DFT results

wurtzite Si₀.₅Ge₀.₅, -3% uniaxial deformation along [112̄0] by GFN1-xTB (tight binding) -> average volume per atom 22.8 Å^3/atom
ordered Sn₀.₂Si₀.₈C [I4̄], under 12 GPa by GFN1-xTB (tight binding) -> average volume per atom 11.0 Å^3/atom
CdSc2O4 [Fd-3m] by SevenNet-0+D3(BJ) (machine-learned potential) -> average volume per atom 13.1 Å^3/atom
ordered Ta₀.₅Nb₀.₅W [P2/m] by PBE -> average volume per atom 17.0 Å^3/atom
NiPdPt₂Si₄ [Pm] by MACE-MPA-0 (machine-learned potential) -> average volume per atom 14.4 Å^3/atom
aluminium [Fm3̄m] by LDA -> average volume per atom 15.9 Å^3/atom; vs measured: volume 16.41 Å³/atom (diffraction)
SrC2N2S2 [C2/c], -2.4% uniaxial strain along [010] by PBEsol -> average volume per atom 18.4 Å^3/atom; vs measured: unstrained SrC2N2S2 (C2/c): volume 19.12 Å³/atom (diffraction)
CeZrNi4 [F-43m], +2% uniaxial strain along [111] by PBEsol -> average volume per atom 14.3 Å^3/atom
TiZr₂Pb₃O₉ [Amm2], (001) biaxial strain, ε = -1.5% by PBE -> average volume per atom 14.0 Å^3/atom
ordered W₀.₂₅Mo₀.₇₅ [P2/m] by SevenNet-l3i5 (machine-learned potential) -> average volume per atom 16.0 Å^3/atom
W₂Ti₃Si₃ [P6₃/mcm] by PBEsol -> average volume per atom 14.9 Å^3/atom
CuRbO [I4/mmm] by PBEsol -> average volume per atom 21.2 Å^3/atom; vs measured: volume 22.04 Å³/atom (diffraction)
β-Sn3N4 [P63/m], +1% uniaxial strain along [0001] by PBE -> average volume per atom 17.5 Å^3/atom
dilithium oxide [Fm3̄m], (111) biaxial strain, ε = +1.6% by PBEsol -> average volume per atom 8.2 Å^3/atom; vs measured: unstrained Li2O (Fm-3m): volume 8.23 Å³/atom (diffraction)
AlSb [Pa-3] by PBEsol -> average volume per atom 26.6 Å^3/atom; vs measured: AlSb (F-43m): volume 28.86 Å³/atom (diffraction)
Sc₂LaS₄I [P4/mmm], -3% uniaxial deformation along [100] by LDA -> average volume per atom 28.9 Å^3/atom
AsSbSTe2 [R3m] by PET-MAD-S 1.6+D3(BJ) (machine-learned potential) -> average volume per atom 27.8 Å^3/atom
CsAgF2 [R-3m] by PBE -> average volume per atom 20.9 Å^3/atom
IrCo2Ag [P4/mmm] by PBEsol -> average volume per atom 13.0 Å^3/atom
BiSbTe₃ [P3m1] by rev-vdW-DF2 -> average volume per atom 33.7 Å^3/atom
Rb₂Se₃ [Cmc2₁], -2.25% uniaxial deformation along [010] by vdW-DF-C09 -> average volume per atom 31.8 Å^3/atom; vs measured: unstrained Rb2Se3 (Cmc21): volume 34.02 Å³/atom (diffraction)
ordered In₁.₅Al₀.₅O₃ [R3] by MACE-MPA-0 (machine-learned potential) -> average volume per atom 11.9 Å^3/atom
FeGd₂B₄ [Ibam] by PBE+U -> average volume per atom 15.5 Å^3/atom
Mn₂CoFe₃ [P3m1] by PBEsol -> average volume per atom 10.0 Å^3/atom
Ga₂InAlO₆ [R3] by PBEsol -> average volume per atom 10.1 Å^3/atom
tricesium bismuthide [P6₃/mmc] by r2SCAN -> average volume per atom 55.0 Å^3/atom
Cs2Ag4Cl4IBr [Pm], -0.8% uniaxial strain along [001] by CHGNet 0.3.0 (machine-learned potential) -> average volume per atom 33.6 Å^3/atom
GeSiC2 [P-6m2], +0.75% biaxial strain in the (0001) plane by MACE-MPA-0+D3(BJ) (machine-learned potential) -> average volume per atom 15.5 Å^3/atom
Si2GeSn [R3m], -1% uniaxial strain along [11-20] by LDA -> average volume per atom 23.3 Å^3/atom
Zn₂MgO₃ [P3m1], under 4 GPa by PBEsol -> average volume per atom 11.5 Å^3/atom
BaSnNb2O6 [P4/mmm] by MACE-MPA-0 (machine-learned potential) -> average volume per atom 14.1 Å^3/atom
β-elemental tin by PET-OMAD-S (machine-learned potential) -> average volume per atom 26.8 Å^3/atom; vs measured: volume 27.06 Å³/atom (298 K, diffraction)